First-principles data

When Zn2SiO4 in I-42d is calculated with HSE06, the computed E<sub>g</sub> (direct) is 4.76 eV, the D<sub>calc</sub> is 4.63 g/cm³ and the energy relative to competing phases is 27 meV/atom. As measured, Zn2SiO4 (willemite, R-3) has a band gap of 5.4 eV and a density of 3.9 g/cm³.

When tetragonal K<sub>2</sub>LiVO<sub>4</sub> in #82 is calculated with HSE06, the computed E<sub>g</sub> (direct) is 5.65 eV.

When K4SCl2 in R-3m is calculated with HSE06, the computed E<sub>g</sub> (direct) is 3.75 eV.

We ran r2SCAN on orthorhombic BaTiO<sub>3</sub> in #20 and found that its computed E<sub>g</sub> (direct) is 2.56 eV. Experiment gives BaTiO3 (tetragonal, P4mm) a smallest direct gap of 3.05 eV (single crystal, 298 K, from k^2 extrapolation, optical absorption edge).

We ran HSE06 on CsMgH3 in R-3m and found that its computed E<sub>g</sub> (direct) is 4.26 eV.

When orthorhombic Ca<sub>4</sub>AsCl<sub>5</sub> in #65 is calculated with HSE06, the computed E<sub>g</sub> (direct) is 2.84 eV.

We ran optB86b-vdW on cubic CsSnI<sub>3</sub> and found that its computed E<sub>g</sub> (direct) is 0.25 eV.

When CdBr2F8 in P4/mcc is calculated with HSE06, the computed E<sub>g</sub> (direct) is 4.19 eV.

When tetragonal NaAlSiO<sub>4</sub> in #82 is calculated with PBEsol, the computed E<sub>g</sub> (direct) is 4.90 eV.

When orthorhombic GaSeBr in #62 is calculated with HSE06+D3, the computed E<sub>g</sub> (direct) is 3.24 eV, the D<sub>calc</sub> is 4.76 g/cm³ and the energy relative to competing phases is -33 meV/atom. In experiments on GaSeBr (phase not stated), the density is 3.96 g/cm³.

We ran HSE06 on tetragonal SrH<sub>2</sub> in #139 and found that its computed E<sub>g</sub> (direct) is 2.69 eV, its D<sub>calc</sub> is 3.62 g/cm³ and its energy relative to competing phases is 199 meV/atom. Experiment gives SrH2 (orthorhombic, Pnma) a density of 3.269 g/cm³.

When orthorhombic CsNbTeBr<sub>4</sub> in #44 is calculated with r2SCAN, the computed E<sub>g</sub> (direct) is 1.61 eV.

We ran HSE06 on ternary skutterudite Ge3Ir2S3 in R-3 and found that its computed E<sub>g</sub> (direct) is 1.85 eV.

We ran HSE06+D3 on weissbergite (TlSbS<sub>2</sub>) and found that its computed E<sub>g</sub> (direct) is 1.71 eV, its D<sub>calc</sub> is 6.38 g/cm³ and its energy relative to competing phases is -23 meV/atom. Measurements on it find a smallest direct gap of 1.69 eV (300 K, reflectivity) and a density of 5.79 g/cm³ (weissbergite).

When monoclinic La<sub>3</sub>Si<sub>2</sub>O<sub>8</sub>Cl in #15 is calculated with HSE06, the computed E<sub>g</sub> (direct) is 6.92 eV.

We ran HSE06 on cubic Sr<sub>2</sub>HgWO<sub>6</sub> in #225 and found that its computed E<sub>g</sub> (direct) is 4.08 eV, its D<sub>calc</sub> is 7.55 g/cm³ and its energy relative to competing phases is 206 meV/atom.

We ran HSE06 on trigonal InGaCl<sub>6</sub> in #149 and found that its computed E<sub>g</sub> (direct) is 5.17 eV.

We ran HSE06 on rhombohedral CoSc<sub>7</sub>Cl<sub>12</sub> in #148 and found that its computed E<sub>g</sub> (direct) is 0.59 eV.

We ran HSE06+D3 on rhombohedral Bi<sub>2</sub>Te<sub>2</sub>S in #166 and found that its computed E<sub>g</sub> (direct) is 0.44 eV, its D<sub>calc</sub> is 7.94 g/cm³ and its energy relative to competing phases is -5 meV/atom. When it is measured, the band gap is 0.22 eV (polycrystal, from the Seebeck coefficient against temperature) and the density is 7.581 g/cm³ (tetradymite, natural mineral).

When tetragonal Ca<sub>2</sub>AsH in #129 is calculated with HSE06, the computed E<sub>g</sub> (direct) is 2.20 eV, the D<sub>calc</sub> is 3.23 g/cm³ and the energy relative to competing phases is 25 meV/atom.

We ran HSE06 on monoclinic SnSeS in #10 and found that its computed E<sub>g</sub> (direct) is 1.71 eV.

When orthorhombic Bi<sub>2</sub>O<sub>2</sub>S in #58 is calculated with HSE06, the computed E<sub>g</sub> (direct) is 1.99 eV.

When AlSO₂Cl₃ in P1̄, triclinic is calculated with r2SCAN+D4, the computed E<sub>g</sub> (direct) is 4.45 eV.

When hexagonal KHoS<sub>2</sub> in #194 is calculated with HSE06 (remark: 4f levels left out), the computed E<sub>g</sub> (direct) is 3.94 eV.